WC gives MoO2 in Fm-3m (on the lattice of RhO2) a largest spin moment on one atom of 1.503 μB.
DFT (PBEsol) gives Mo4InSe8 in F-43m a largest spin moment on one atom of 0.171 μB.
r2SCAN meta-GGA gives Fe4SiO7 in P3, #143 a largest spin moment on one atom of 3.970 μB.
r2SCAN meta-GGA predicts that Ba2CoP2O8 in C2/m has a largest spin moment on one atom of 2.690 μB.
PBE+U predicts that CsFeInF6 in Imma, #74 has a largest spin moment on one atom of 3.780 μB.
HSE06 hybrid DFT gives Rb2ReF6 in P-3m1 a largest spin moment on one atom of 1.544 μB.
r2SCAN meta-GGA predicts that AuCrO2 in R-3m, #166 (remark: not the ground state) has a largest spin moment on one atom of 2.901 μB.
PBE+U gives LiFe3O2F6 in P2_1/c, #14 a largest spin moment on one atom of 4.350 μB.
DFT (PBE) gives Ba2SrNi6P6 in Immm, #71 a largest spin moment on one atom of 0.000 μB.
DFT (PBE) predicts that Ba2YRuO6 in Fm-3m, #225 has a largest spin moment on one atom of 1.851 μB. When Ba2YRuO6 (Fm-3m) is measured, the ordered moment is 2.2 μB (B-site ordered cubic double perovskite, powder, for Ru, neutron diffraction).
LAK predicts that MnBO3 in R-3, #148 has a largest spin moment on one atom of 4.407 μB.
r2SCAN meta-GGA predicts that Ba3MgV2O9 in P-3m1, #164 has a largest spin moment on one atom of 0.000 μB.
r2SCAN meta-GGA predicts that BaSrCrO4 in Pna21 has a largest spin moment on one atom of 1.830 μB.
PBE+U gives MgMn5O7F in R3m, #160 a largest spin moment on one atom of 4.620 μB.
HSE06 hybrid DFT predicts that NbVO4 in Cmmm, #65 (+0.75% strain applied along the [001] axis) has a largest spin moment on one atom of 1.822 μB.
r2SCAN meta-GGA predicts that MoVSe4 in P-6m2, #187 has a largest spin moment on one atom of 1.067 μB.
r2SCAN+D3(BJ) gives VBrCl in Cm, #8 a largest spin moment on one atom of 2.422 μB.
DFT (PBE) predicts that MgFe2P in Pnma, #62 has a largest spin moment on one atom of 1.790 μB.
r2SCAN meta-GGA gives CsCrAs2O7 in P-1, #2 a largest spin moment on one atom of 2.860 μB.
PBE+U gives Ca2Ti4V2O13 in C2/m, #12 a largest spin moment on one atom of 1.870 μB.
PBE+U predicts that InMn3Al2O9 in Cmc2_1, #36 has a largest spin moment on one atom of 3.760 μB.
DFT (PBEsol) gives SrMgNi4O8 in I-4m2, #119 ((110)-layered antiferromagnetic order) a largest spin moment on one atom of 0.482 μB and an energy relative to the ferromagnetic start of -95.09 meV per Ni atom.
HSEsol gives Ca2HfRuO6 in C2/m, #12 (cell parameters taken from Sr2HfRuO6) a largest spin moment on one atom of 1.256 μB.
DFT (PBE) gives EuZnAlP2 in P2/m, #10 a largest spin moment on one atom of 6.553 μB and an energy relative to the P21/m order of -2.480 meV/atom.